Simulation summary

trigonal Al2As3In [No. 156]
functional: r²SCAN
volume: 25 Å³ per atom

triclinic Au5Ge [No. 2]
functional: HSE
volume: 18 Å³ per atom

hexagonal CuNiSb2Sr2 [No. 187], under biaxial strain of +2.4% in the (0001) plane
functional: MACE-MPA-0 (machine-learned potential)
volume: 27 Å³ per atom

zinc-blende GeSi, under biaxial strain of +0.5% in the (111) plane
functional: SevenNet-l3i5 (machine-learned potential)
volume: 22 Å³ per atom

rhombohedral Ba2STe [No. 160]
functional: MS0
volume: 38 Å³ per atom

PbSe2 [I4/mcm], +1.5% uniaxial strain along [100]
functional: GGA-PBEsol
volume: 26 Å³ per atom

tetragonal F4H2KTl [No. 97]
functional: r2SCAN+SOC
volume: 14 Å³ per atom

MgWS4 [P2/c]
functional: r²SCAN
volume: 21 Å³ per atom

tetragonal BaPtSn3 [No. 107]
functional: OFR2
volume: 26 Å³ per atom

cubic F6SiZn [No. 225]
functional: SevenNet-0 (machine-learned potential)
volume: 13 Å³ per atom

triclinic GeI4Si3Te4 [No. 1]
functional: BEEF-vdW
volume: 41 Å³ per atom

orthorhombic Co4HfSi4Ti [No. 65]
functional: r²SCAN
volume: 13 Å³ per atom

Na2CaCl4 [Cmmm]
functional: PET-OMat-S (machine-learned potential)
volume: 27 Å³ per atom

cubic Cs2F6NaZn [No. 225]
functional: r²SCAN
volume: 16 Å³ per atom

ZnSnSb2 [P-4m2]
functional: GGA-PBEsol
volume: 31 Å³ per atom

monoclinic C3GeSi3Sn [No. 6]
functional: PET-OMAD-S (machine-learned potential)
volume: 14 Å³ per atom

CsKLi2S2 [P4mm]
functional: GGA-PBEsol
volume: 24 Å³ per atom

monoclinic Al2PSb [No. 8]
functional: HSE
volume: 25 Å³ per atom

monoclinic AlGaTi10 [No. 12]
functional: GGA-PBEsol
volume: 16 Å³ per atom

orthorhombic BrCa3Cl5 [No. 38]
functional: optB88-vdW
volume: 24 Å³ per atom

Zr3Pt3GeSi2 [Imm2]
functional: GGA-PBEsol
volume: 19 Å³ per atom

rhombohedral Bi2MgO6Zr [No. 148]
functional: MACE-MPA-0 (machine-learned potential)
volume: 14 Å³ per atom

tetragonal Br4Cl2Rb2Ti [No. 139]
functional: GGA-PBEsol
volume: 30 Å³ per atom

CdZn2Te3 [C2221]
functional: PET-OMat-S (machine-learned potential)
volume: 32 Å³ per atom

hcp Co
functional: HISS
remark: doubtful: it relaxed to a cell whose proportions differ from the given one's by over 8%
volume: 12 Å³ per atom
measured: volume 11.07 Å³/atom (diffraction)

β1-AlCu3 [No. 225], under uniaxial strain of +0.75% in the [111] direction
functional: BLYP
volume: 13 Å³ per atom

rhombohedral MoTa2W4 [No. 166], under uniaxial strain of +0.8% in the [0001] direction
functional: PET-MAD-S 1.6 (machine-learned potential)
volume: 16 Å³ per atom

monoclinic K2O2Sr [No. 12]
functional: r2SCAN+D3(BJ)
remark: doubtful: it relaxed to a cell whose proportions differ from the given one's by over 8%
volume: 20 Å³ per atom

Cu2SiSe3 [Imm2], at 1 GPa
functional: HSE
volume: 21 Å³ per atom

Y4AsBiSb2 [Cmmm], -1.2% biaxial strain in the (001) plane
functional: GGA-PBEsol
volume: 27 Å³ per atom

monoclinic Br3ClTi [No. 9]
functional: HSE06+D3(BJ)
volume: 28 Å³ per atom

tetragonal CaGe2NiRu [No. 119]
functional: r²SCAN
volume: 17 Å³ per atom